Calculated properties

Task: estimate the r2SCAN+rVV10 result for tetragonal CaZr$_{3}$N$_{4}$ (I4/mmm).
Answer: volume 12.3 Å³ per atom

Task: estimate the r2SCAN meta-GGA result for cubic Fe$_{15}$Ir (Pm$\bar{3}$m).
Answer: volume 12.0 Å³ per atom

Q: What does r2SCAN meta-GGA give for MnGaGe (Immm)?
A: The volume is 16.2 Å³ per atom.

Q: What does r2SCAN meta-GGA give for MAB phase Mn$_{2}$AlB$_{2}$ (Cmmm)?
A: The volume is 9.6 Å³ per atom.
In the lab, it shows a volume of 9.35 Å³/atom (diffraction).

Task: estimate the r2SCAN meta-GGA result for MnSc2Se4 (Fd-3m).
Answer: volume 24.6 Å³ per atom

Q: What does optB86b-vdW give for monoclinic SbTeSe$_{3}$ (P2$_{1}$/m)?
A: The volume is 29.7 Å³ per atom.

Q: What does r2SCAN meta-GGA give for monoclinic AgIn$_{31}$S$_{32}$ (Cm)?
A: The volume is 24.4 Å³ per atom.

Task: estimate the r2SCAN+rVV10 result for monoclinic NaGa(SO$_{4}$)$_{2}$ (C2/m).
Answer: volume 11.6 Å³ per atom

Task: estimate the r2SCAN meta-GGA result for tetragonal PtS (P4$_{2}$/m).
Answer: volume 17.2 Å³ per atom
Experiment gives PtS (P42/mmc) a volume of 18.36 Å³/atom (diffraction).

Q: What does r2SCAN+rVV10 give for monoclinic Ba$_{2}$GeTe$_{2}$Se$_{2}$ (P2$_{1}$/m)?
A: The volume is 33.8 Å³ per atom.
In experiments on it, the volume is 33.13 Å³/atom (diffraction).

Q: What does r2SCANh give for orthorhombic CuPdAsSe$_{2}$ (Cmc2$_{1}$)?
A: The volume is 19.4 Å³ per atom.

Task: estimate the r2SCANh result for orthorhombic MoCr$_{11}$Si$_{24}$ (F222).
Answer: volume 11.6 Å³ per atom

Q: What does r2SCAN+rVV10 give for orthorhombic ordered Ba$_{0.5}$Sr$_{0.5}$O$_{2}$ (Cmmm)?
A: The volume is 15.1 Å³ per atom.

Q: What does r2SCAN+rVV10 give for tetragonal ZnGa$_{2}$GeN$_{4}$ (I$\bar{4}$2m)?
A: The volume is 11.3 Å³ per atom.

Q: What does r2SCAN meta-GGA give for triclinic Zr$_{15}$WO$_{32}$ (P1)?
A: The volume is 11.7 Å³ per atom.

Q: What does r2SCAN+rVV10 give for orthorhombic Y$_{3}$TaN$_{4}$ (Cmmm)?
A: The volume is 13.2 Å³ per atom.

Q: What does r2SCAN meta-GGA give for orthorhombic MgPt$_{2}$Ge (Cmcm)?
A: The volume is 16.1 Å³ per atom.

Q: What does HSEsol give for Ag8Ga7BTe8S8 (P1)?
A: The volume is 24.2 Å³ per atom.

Task: estimate the r2SCAN meta-GGA result for ScC (Pnma).
Answer: volume 12.4 Å³ per atom

Q: What does r2SCAN meta-GGA give for tetragonal Co$_{3}$Ga$_{2}$ (P4/mmm)?
A: The volume is 11.6 Å³ per atom.

Q: What does HSE06+D3 give for wolframite-type ScTaO4 (P2/c)?
A: The volume is 11.4 Å³ per atom.

Q: What does r2SCAN meta-GGA give for orthorhombic FeCo$_{14}$Ga (Cmmm)?
A: The volume is 11.2 Å³ per atom.

Q: What does HSE06 hybrid DFT give for MgSnO3 (R3c)?
A: The volume is 11.1 Å³ per atom.

Q: What does r2SCAN meta-GGA give for cubic Co$_{7}$Pd$_{24}$As (Pm$\bar{3}$m)?
A: The volume is 14.3 Å³ per atom.

Task: estimate the r2SCANh result for cubic RuGe$_{53}$ (F$\bar{4}$3m).
Answer: volume 22.6 Å³ per atom

Task: estimate the r2SCAN meta-GGA result for tetragonal Gd$_{2}$BiN (P4/nmm).
Answer: volume 24.2 Å³ per atom

Task: estimate the r2SCAN0 result for trigonal Ba$_{9}$Ca$_{17}$ScO$_{27}$ (P3m1).
Answer: volume 15.6 Å³ per atom

Task: estimate the r2SCAN meta-GGA result for orthorhombic Ca$_{2}$Ag$_{3}$ (Cmce).
Answer: volume 24.5 Å³ per atom

Q: What does r2SCAN meta-GGA give for tetragonal Rb$_{2}$CaF$_{4}$ (I4/mmm)?
A: The volume is 19.6 Å³ per atom.

Task: estimate the revTPSS result for tetragonal LaPd$_{2}$Ge$_{3}$ (I4/mmm).
Answer: volume 19.3 Å³ per atom

Q: What does r2SCAN meta-GGA give for cubic Ir$_{32}$N (P$\bar{4}$3m) (without spin polarization)?
A: The volume is 14.1 Å³ per atom.

Task: estimate the r2SCAN+rVV10 result for orthorhombic BeHfTe (Cmcm).
Answer: volume 20.0 Å³ per atom